First-principles data

According to r2SCAN+D4, Mn2SiO4 (dimanganese silicate) (Pnma) has an orientation-averaged shear modulus G of 51.7 GPa, an orientation-averaged Young's modulus of 137 GPa, an isotropic Poisson's ratio of 0.328, an elastic constant C11 of 165 GPa, an elastic constant C12 of 96.7 GPa and an elastic constant C13 of 90.2 GPa. Experimentally, it has a shear modulus of 54.6 GPa (ultrasonic resonance) and a Poisson's ratio of 0.315 (300 K, isotropic, derived from measured elastic moduli). At the vdW-DF3-opt2 level, fluorite cadmium difluoride shows an orientation-averaged shear modulus G of 30.5 GPa, an orientation-averaged Young's modulus of 83.5 GPa, an isotropic Poisson's ratio of 0.368, an elastic constant C11 of 178 GPa, an elastic constant C12 of 69.0 GPa and an elastic constant C13 of 69.0 GPa. Experiment gives CdF2 (Fm-3m) a shear modulus of 33 GPa, a Poisson's ratio of 0.36 (fluorite, 295 K, Hill average of single-crystal constants, ultrasonic pulse), a C11 of 184 GPa (fluorite, single crystal, 295 K) and a C12 of 67 GPa (cubic). At the SCAN level, aluminate sodalite Ca4Al6WO16 (I-43m) shows an orientation-averaged shear modulus G of 38.0 GPa, an orientation-averaged Young's modulus of 100 GPa, an isotropic Poisson's ratio of 0.319, an elastic constant C11 of 119 GPa, an elastic constant C12 of 79.4 GPa and an elastic constant C13 of 79.4 GPa. At the revPBE level, K2Hg(CN)4 (potassium mercuricyanide) (Fd-3m) shows an orientation-averaged shear modulus G of 3.50 GPa, an orientation-averaged Young's modulus of 9.60 GPa, an isotropic Poisson's ratio of 0.370, an elastic constant C11 of 17.7 GPa, an elastic constant C12 of 9.6 GPa and an elastic constant C13 of 9.6 GPa. At the rev-vdW-DF2 level, Bi2Ge3O9 (P63/m) shows an orientation-averaged shear modulus G of 31.7 GPa, an orientation-averaged Young's modulus of 78.6 GPa, an isotropic Poisson's ratio of 0.239, an elastic constant C11 of 104 GPa, an elastic constant C12 of 20.2 GPa and an elastic constant C13 of 32.0 GPa. According to r2SCANh, BaMn2P2 (I4/mmm) has an orientation-averaged shear modulus G of 34.4 GPa, an orientation-averaged Young's modulus of 85.1 GPa, an isotropic Poisson's ratio of 0.239, an elastic constant C11 of 127 GPa, an elastic constant C12 of 13.2 GPa and an elastic constant C13 of 29.7 GPa. According to revPBE+D3, rock salt tantalum(IV) carbide has an orientation-averaged shear modulus G of 239 GPa, an orientation-averaged Young's modulus of 583 GPa, an isotropic Poisson's ratio of 0.220, an elastic constant C11 of 805 GPa, an elastic constant C12 of 117 GPa and an elastic constant C13 of 117 GPa. In the lab, TaC (Fm-3m) shows a shear modulus of 221 GPa, a Young's modulus of 560 GPa, a Poisson's ratio of 0.25, a C11 of 595 GPa (B1, single crystal, ultrasonics) and a C12 of 150 GPa (B1, single crystal, neutron data). At the r2SCAN+D3 level, CaCu5-type lanthanum pentanickel shows an orientation-averaged shear modulus G of 65.8 GPa, an orientation-averaged Young's modulus of 173 GPa, an isotropic Poisson's ratio of 0.312, an elastic constant C11 of 226 GPa, an elastic constant C12 of 118 GPa and an elastic constant C13 of 99.9 GPa. Experiment gives LaNi5 (P6/mmm) a shear modulus of 59.2 GPa (ultrasound), a Young's modulus of 162.8 GPa (0 K, resonant ultrasound), a Poisson's ratio of 0.31 (ultrasound), a C11 of 190 GPa (hexagonal), a C12 of 96.9 GPa (hexagonal) and a C13 of 84.8 GPa (hexagonal). According to r2SCAN+D4, cubic europium titanium oxide has an orientation-averaged shear modulus G of 116 GPa, an orientation-averaged Young's modulus of 291 GPa, an isotropic Poisson's ratio of 0.255, an elastic constant C11 of 371 GPa, an elastic constant C12 of 112 GPa and an elastic constant C13 of 112 GPa. As measured, it has a Young's modulus of 280 GPa (from the resonant ultrasound elastic moduli of Li et al.), a C11 of 307.2 GPa (cubic perovskite, single crystal, 288 K, resonant ultrasound spectroscopy) and a C12 of 107.1 GPa (at 288 K, by resonant ultrasound spectroscopy, on a single crystal). At the r2SCAN+D3 level, Ta2AlC MAX phase (P63/mmc) shows an orientation-averaged shear modulus G of 133 GPa, an orientation-averaged Young's modulus of 331 GPa, an isotropic Poisson's ratio of 0.243, an elastic constant C11 of 368 GPa, an elastic constant C12 of 139 GPa and an elastic constant C13 of 138 GPa. Experimentally, it has a shear modulus of 121 GPa (211 MAX phase), a Young's modulus of 292 GPa (211 MAX phase) and a Poisson's ratio of 0.2 (211 MAX phase). At the r2SCAN0 level, L12 FeNi3 shows an orientation-averaged shear modulus G of 99.5 GPa, an orientation-averaged Young's modulus of 254 GPa, an isotropic Poisson's ratio of 0.277, an elastic constant C11 of 260 GPa, an elastic constant C12 of 156 GPa and an elastic constant C13 of 156 GPa. Experiment gives FeNi3 (Pm-3m) a C11 of 246 GPa (298 K) and a C12 of 148 GPa (298 K). According to HSE06, monoclinic zinc tungsten oxide has an orientation-averaged shear modulus G of 48.1 GPa, an orientation-averaged Young's modulus of 130 GPa, an isotropic Poisson's ratio of 0.352, an elastic constant C11 of 235 GPa, an elastic constant C12 of 94.4 GPa and an elastic constant C13 of 120 GPa. At the PBE level, Eu (europium) (Im-3m) shows an orientation-averaged shear modulus G of 8.65 GPa, an orientation-averaged Young's modulus of 21.6 GPa, an isotropic Poisson's ratio of 0.250, an elastic constant C11 of 18.0 GPa, an elastic constant C12 of 12.6 GPa and an elastic constant C13 of 12.6 GPa. Experimentally, Eu (bcc, Im-3m) has a shear modulus of 7.9 GPa (300 K), a Young's modulus of 18.2 GPa (298 K) and a Poisson's ratio of 0.152. At the rVV10 level, Mn3Sn (P63/mmc) shows an orientation-averaged shear modulus G of 60.1 GPa, an orientation-averaged Young's modulus of 158 GPa, an isotropic Poisson's ratio of 0.317, an elastic constant C11 of 257 GPa, an elastic constant C12 of 100 GPa and an elastic constant C13 of 74.6 GPa. As measured, Mn3Sn (P63/mmc) has a C13 of 18.1 GPa (hexagonal kagome, antiferromagnetic, single crystal, 300 K, resonant ultrasound spectroscopy). At the AM05 level, B2 TmCd shows an orientation-averaged shear modulus G of 30.8 GPa, an orientation-averaged Young's modulus of 80.1 GPa, an isotropic Poisson's ratio of 0.300, an elastic constant C11 of 86.3 GPa, an elastic constant C12 of 57.2 GPa and an elastic constant C13 of 57.2 GPa. At the AM05 level, monoclinic lanthanum(III) phosphate shows an orientation-averaged shear modulus G of 49.9 GPa, an orientation-averaged Young's modulus of 130 GPa, an isotropic Poisson's ratio of 0.298, an elastic constant C11 of 237 GPa, an elastic constant C12 of 70.7 GPa and an elastic constant C13 of 69.1 GPa. As measured, LaPO4 (P21/c) has a shear modulus of 58 GPa (polycrystal), a Young's modulus of 133 GPa (polycrystal) and a Poisson's ratio of 0.28 (monazite). At the r2SCAN+D4 level, Fe3P (I-4) shows an orientation-averaged shear modulus G of 75.5 GPa, an orientation-averaged Young's modulus of 199 GPa, an isotropic Poisson's ratio of 0.315, an elastic constant C11 of 244 GPa, an elastic constant C12 of 176 GPa and an elastic constant C13 of 119 GPa. According to r2SCAN+rVV10, V (vanadium metal) (Im-3m) has an orientation-averaged shear modulus G of 30.8 GPa, an orientation-averaged Young's modulus of 87.8 GPa, an isotropic Poisson's ratio of 0.426, an elastic constant C11 of 286 GPa, an elastic constant C12 of 154 GPa and an elastic constant C13 of 154 GPa. Experiment gives it a shear modulus of 46.7 GPa (A2), a Young's modulus of 127.6 GPa (A2), a Poisson's ratio of 0.36 (293 K), a C11 of 230.9 GPa (bcc, 298 K) and a C12 of 120.17 GPa (bcc, single crystal, 300 K). According to r2SCAN0, lithium strontium hexafluoroaluminate (LiSAF) has an orientation-averaged shear modulus G of 33.3 GPa, an orientation-averaged Young's modulus of 85.9 GPa, an isotropic Poisson's ratio of 0.289, an elastic constant C11 of 109 GPa, an elastic constant C12 of 41.2 GPa and an elastic constant C13 of 50.2 GPa. Measurements on LiSrAlF6 (P-31c) find a Young's modulus of 109 GPa (trigonal, 300 K). According to LAK, CrOCl (Pmmn) has an orientation-averaged shear modulus G of 40.6 GPa, an orientation-averaged Young's modulus of 99.9 GPa, an isotropic Poisson's ratio of 0.231, an elastic constant C11 of 209 GPa, an elastic constant C12 of 42.1 GPa and an elastic constant C13 of 28.7 GPa. At the vdW-DF3-opt2 level, crednerite CuMnO2 shows an orientation-averaged shear modulus G of 41.3 GPa, an orientation-averaged Young's modulus of 111 GPa, an isotropic Poisson's ratio of 0.350, an elastic constant C11 of 119 GPa, an elastic constant C12 of 63.5 GPa and an elastic constant C13 of 89.2 GPa. According to LDA, rock salt lithium hydride has an orientation-averaged shear modulus G of 49.2 GPa, an orientation-averaged Young's modulus of 105 GPa, an isotropic Poisson's ratio of 0.0691, an elastic constant C11 of 102 GPa, an elastic constant C12 of 10.2 GPa and an elastic constant C13 of 10.2 GPa. As measured, it has a shear modulus of 35.9 GPa (polycrystal, 298 K, 6Li isotope, ultrasound), a Young's modulus of 78.1 GPa (polycrystal, 298 K, 6Li isotope, ultrasound), a Poisson's ratio of 0.086 (polycrystal, 298 K, 7Li isotope, ultrasound), a C11 of 66.33 GPa (single crystal, 298 K, natural Li isotopes, adiabatic) and a C12 of 14.76 GPa (single crystal, 298 K, natural Li isotopes, adiabatic). According to RPBE, Er (P63/mmc) has an orientation-averaged shear modulus G of 28.3 GPa, an orientation-averaged Young's modulus of 69.1 GPa, an isotropic Poisson's ratio of 0.221, an elastic constant C11 of 80.0 GPa, an elastic constant C12 of 25.0 GPa and an elastic constant C13 of 19.6 GPa. In the lab, it shows a shear modulus of 29.6 GPa (hcp), a Young's modulus of 73.4 GPa (hcp), a Poisson's ratio of 0.25 (hcp, 298 K), a C11 of 86.3 GPa (hcp, single crystal, 298 K), a C12 of 29.29 GPa (hcp, 300 K) and a C13 of 22.7 GPa (hcp, single crystal, 298 K, adiabatic). At the r2SCAN level, forsterite (Mg2SiO4) (Pnma) shows an orientation-averaged shear modulus G of 83.8 GPa, an orientation-averaged Young's modulus of 208 GPa, an isotropic Poisson's ratio of 0.238, an elastic constant C11 of 206 GPa, an elastic constant C12 of 73.4 GPa and an elastic constant C13 of 69.0 GPa. In the lab, it shows a shear modulus of 81 GPa (α (olivine), 300 K), a Young's modulus of 198 GPa (296 K, from the bulk modulus and Poisson's ratio measured by Chung) and a Poisson's ratio of 0.242 (296 K, quoted from Chung). According to PBEsol, rock salt calcium monoselenide has an orientation-averaged shear modulus G of 34.9 GPa, an orientation-averaged Young's modulus of 85.5 GPa, an isotropic Poisson's ratio of 0.227, an elastic constant C11 of 118 GPa, an elastic constant C12 of 18.9 GPa and an elastic constant C13 of 18.9 GPa. According to BLYP, C-type lutetium(III) oxide has an orientation-averaged shear modulus G of 69.2 GPa, an orientation-averaged Young's modulus of 178 GPa, an isotropic Poisson's ratio of 0.290, an elastic constant C11 of 222 GPa, an elastic constant C12 of 102 GPa and an elastic constant C13 of 102 GPa. Experiment gives it a shear modulus of 69.31 GPa (Mn2O3 type, polycrystal, 293 K, 96% dense, resonance), a Young's modulus of 178 GPa (ceramic) and a Poisson's ratio of 0.287 (polycrystal, 95.7% dense, 293 K, sonic resonance). According to HSEsol, cubic rubidium calcium trifluoride has an orientation-averaged shear modulus G of 29.6 GPa, an orientation-averaged Young's modulus of 75.4 GPa, an isotropic Poisson's ratio of 0.272, an elastic constant C11 of 121 GPa, an elastic constant C12 of 22.1 GPa and an elastic constant C13 of 22.1 GPa. When RbCaF3 (Pm-3m) is measured, the shear modulus is 27.28 GPa (cubic perovskite, 298 K, Hill average of measured single-crystal elastic constants, ultrasonic pulse) and the Poisson's ratio is 0.27 (cubic perovskite, 298 K, Hill average of measured single-crystal elastic constants, ultrasonic pulse). According to LAK, rock salt barium monoselenide has an orientation-averaged shear modulus G of 23.1 GPa, an orientation-averaged Young's modulus of 57.9 GPa, an isotropic Poisson's ratio of 0.254, an elastic constant C11 of 87.4 GPa, an elastic constant C12 of 15.1 GPa and an elastic constant C13 of 15.1 GPa. According to LDA, cubic perovskite caesium lead chloride has an orientation-averaged shear modulus G of 10.7 GPa, an orientation-averaged Young's modulus of 28.6 GPa, an isotropic Poisson's ratio of 0.338, an elastic constant C11 of 70.8 GPa, an elastic constant C12 of 8.8 GPa and an elastic constant C13 of 8.8 GPa. Experimentally, it has a shear modulus of 5.67 GPa (cubic perovskite, 323 K, Hill average of single-crystal constants, pulse ultrasonic elastic constants) and a Poisson's ratio of 0.373 (cubic perovskite, 323 K, Hill average of single-crystal constants, pulse ultrasonic elastic constants). According to rVV10, C14 Laves phase TiCr2 has an orientation-averaged shear modulus G of 72.6 GPa, an orientation-averaged Young's modulus of 194 GPa, an isotropic Poisson's ratio of 0.338, an elastic constant C11 of 316 GPa, an elastic constant C12 of 140 GPa and an elastic constant C13 of 147 GPa. At the r2SCAN+rVV10 level, FeAl (iron monoaluminide) (Pm-3m) shows an orientation-averaged shear modulus G of 62.8 GPa, an orientation-averaged Young's modulus of 159 GPa, an isotropic Poisson's ratio of 0.261, an elastic constant C11 of 116 GPa, an elastic constant C12 of 96.2 GPa and an elastic constant C13 of 88.1 GPa. As measured, it has a Young's modulus of 261 GPa (B2). According to revPBE, zincochromite (zinc chromite) has an orientation-averaged shear modulus G of 65.6 GPa, an orientation-averaged Young's modulus of 174 GPa, an isotropic Poisson's ratio of 0.325, an elastic constant C11 of 238 GPa, an elastic constant C12 of 130 GPa and an elastic constant C13 of 130 GPa.